{"compound": "hcp Ni", "space_group": "P63/mmc", "system": "-2.4% biaxial strain in the (11-20) plane", "method": "DFT-PBEsol", "strain perpendicular to the (11-20) plane [%]": 2.698}
{"compound": "orthorhombic TiSO5", "space_group": "Pnma, No. 62", "system": "(001) in-plane biaxial strain of -0.8%", "method": "DFT-PBEsol", "ΔE vs. the undeformed cell [meV atom⁻¹]": 1.220, "average of the two in-plane principal stresses (tension taken as positive) [GPa]": -1.490}
{"compound": "TiO2", "space_group": "Fd-3m", "system": "+2.25% biaxial strain in the (001) plane, other dimensions held", "method": "GFN1-xTB (tight binding)", "ΔE vs. the undeformed cell [meV atom⁻¹]": 9.131, "average of the two in-plane principal stresses (tension taken as positive) [GPa]": 2.921}
{"compound": "TaMoTe4", "space_group": "P-6m2", "method": "DFT (LDA)", "formation energy from the elements [eV per atom]": -0.33}
{"compound": "rhombohedral InGaO3", "space_group": "R3c, No. 161", "method": "DFT-PBE", "electron effective mass [mₑ]": 0.16}
{"compound": "triclinic Ni2CrGa3O8", "space_group": "P1, No. 1", "method": "PBE+U", "formation energy from the elements [eV per atom]": -1.96}
{"compound": "trigonal BiNbC2", "space_group": "P3m1, No. 156", "method": "PBE+D3(BJ)", "V/N [Å³ per atom]": 17.0}
{"compound": "zinc-blende BP", "space_group": "F-43m, No. 216", "system": "(001) in-plane biaxial strain of +0.75%", "method": "DFT (LDA)", "calculated lowest direct bandgap [eV]": 3.246, "experiment": "BP (F-43m): smallest direct gap 4.25 eV (film, photo- and electroreflectance)"}